Compound & Symmetry & System & Theory & Remark & Result & experiment \\
\hline
LiYS$_{2}$ & I4$_{1}$/amd, #141 & - & r²SCAN+D3(BJ) & - & computed E$_{g}$^dir 2.364 eV & - \\
Au$_{2}$AgIn$_{2}$Sn & P-4m2, #115 & -2.25% biaxial strain parallel to (001), zero out-of-plane strain & HSE06 & - & frequency of the lowest Γ-point optical mode (negative values denote imaginary frequencies) 41.57 1/cm & - \\
Ba$_{2}$AuIn$_{3}$ & Cm, #8 & P = 2 GPa & PBEsol & - & computed electronic band gap 0.00 eV & - \\
YZrAl & P4/nmm, #129 & - & r²SCAN & - & volumetric mass density 4.589 g cm⁻³; mean NN distance 3.026 Å; a 4.316 Å; c-axis lattice parameter 8.045 Å; average distance from the Zr site to its 8 nearest neighbors 3.011 Å & - \\
Pt$_{2}$Ag & I4/mmm, #139 & - & PBEsol & - & ρ(300 K) 15.1 micro-ohm cm & - \\
ordered Mg$_{0.5}$Cd$_{0.5}$S$_{0.75}$Se$_{0.25}$ & R3m, #160 & - & r²SCAN+rVV10 & - & ΔE$_{f}$ -1.22 eV atom⁻¹ & - \\
MgTiIrRh & F-43m, #216 & - & HSE06 & - & mean atomic volume 14.4 Å^3/atom & - \\
MgCuAl & Imma, #74 & - & HSE06 & - & ΔE$_{f}$ -0.20 eV atom⁻¹ & - \\
ordered Ta$_{1.5}$Nb$_{1.5}$C$_{2}$ & Amm2, #38 & - & HSE06 & - & computed electronic band gap 0.00 eV & - \\
Ba2Sr2InGa3Al4 & I4mm & +1.5% shear strain between [110] and [001] & PBEsol & without LO-TO splitting & maximum zone-center phonon frequency (no LO-TO splitting) 262 1/cm & - \\
SrI$_{2}$ & P-62m, #189 & - & MACE-MPA-0 (machine-learned potential) & - & mean atomic volume 39.0 Å^3/atom & SrI2 (Pbca): volume 41.18 Å³/atom (diffraction) \\
ordered Sr$_{1.5}$Ca$_{0.5}$NBr & Pm, #6 & - & PET-OMAD-S (machine-learned potential) & - & transverse sound velocity v$_{t}$ of the polycrystalline aggregate 2.650 km s⁻¹; Debye temperature from elastic wave velocities 308.4 K & - \\
beta-LiAl & Fd-3m, #227 & (110)-plane biaxial strain: +2.25% & HSE06 & - & computed electronic band gap 0.00 eV & unstrained LiAl (NaTl type, Fd-3m): band gap 0 eV (metallic, no gap) \\
wurtzite BeSe & - & +1.5% shear deformation between [1-100] and [11-20] & r²SCAN & - & computed E$_{g}$^dir 4.529 eV & unstrained BeSe (zincblende, F-43m): smallest direct gap 5.5 eV (direct gap at zone centre) \\
AuAlS$_{2}$ & C2/c, #15 & (001)-plane biaxial strain: -0.75% & r²SCAN & - & a 14.40 Å; lattice parameter b 3.528 Å; c-axis lattice parameter 6.175 Å; volumetric mass density 6.354 g cm⁻³; mean NN distance 2.332 Å; min. Al–1NN distance 2.363 Å & - \\
RbLiMg$_{3}$O$_{4}$ & Cm, #8 & - & PBEsol & without LO-TO splitting & maximum zone-center phonon frequency (no LO-TO splitting) 617 1/cm & - \\